Simulation summary

Compound & Symmetry & observed & Method & Volume [Å³ per atom] \\
\hline
BaSr5Mg4 & P4/mmm & - & r²SCAN & 41.9 \\
TiW & Pbcm & - & r²SCAN & 16.2 \\
zeta-vanadium pentoxide & - & V2O5 (Pmmn): volume = 12.65 Å³/atom (diffraction) & r²SCAN & 12.5 \\
Li$_{2}$MnBr$_{6}$ & R-3 & - & r2SCAN+U+rVV10 & 24.5 \\
YScMg$_{2}$ & P4/mmm & - & r²SCAN & 25.5 \\
Ti$_{3}$Zn$_{3}$N & Fd-3m & - & r²SCAN & 13.2 \\
Sr$_{2}$La$_{2}$MgRuO$_{8}$ & P-1 & - & r²SCAN & 13.7 \\
C$_{7}$H$_{9}$NO$_{3}$ & P2$_{1}$2$_{1}$2$_{1}$ & - & r2SCAN+rVV10 & 8.6 \\
Pd4Cu5 & Immm & - & r²SCAN & 13.1 \\
CuAg$_{14}$In & Amm2 & - & r²SCAN & 17.2 \\
TiTa$_{6}$W$_{2}$ & C2/m & - & r²SCAN & 17.4 \\
VIrB3 & Cmcm & - & r²SCAN & 8.8 \\
Ba4YRu3O12 & Cm & - & r²SCAN & 14.6 \\
Mg$_{3}$Rh$_{4}$Sn$_{4}$ & Immm & - & r²SCAN & 18.4 \\
C$_{10}$H$_{7}$Br$_{2}$NO$_{2}$ & P-1 & volume = 11.87 Å³/atom (120 K, diffraction) & r2SCAN+rVV10 & 11.5 \\
Tl$_{2}$MnZr$_{2}$Te$_{6}$ & C2/m & - & r2SCAN+rVV10 & 32.5 \\
NbH$_{10}$C$_{4}$OS$_{2}$Cl$_{3}$ & P1 & - & r2SCAN+rVV10 & 13.0 \\
KLiRhF$_{6}$ & P312 & - & r²SCAN & 15.1 \\
Rb2ScPuS4 & P2/m & - & r2SCAN+rVV10 & 26.2 \\
Fr$_{2}$SeF$_{6}$ & P-3m1 & - & r²SCAN & 20.2 \\
Ta$_{3}$ReRu & P4/mmm & - & r²SCAN & 16.4 \\
YbRhB$_{4}$ & Pbam & - & r²SCAN & 9.9 \\
Ca$_{5}$Sn$_{2}$Sb$_{6}$ & Pbam & - & r2SCAN+rVV10 & 30.4 \\
Y$_{8}$C$_{3}$Te$_{2}$ & P-1 & - & r²SCAN & 25.8 \\
BaHo$_{2}$Te$_{4}$ & Pnma & volume = 34.70 Å³/atom (diffraction) & r2SCAN+rVV10 & 34.8 \\
LiTl$_{2}$SnBr$_{6}$ & P2$_{1}$/c & - & r2SCAN+rVV10 & 30.1 \\
MnFeGa$_{12}$ & Pm & - & r²SCAN & 17.1 \\
Sr2Pt6BSb & R-3m & - & r²SCAN & 19.4 \\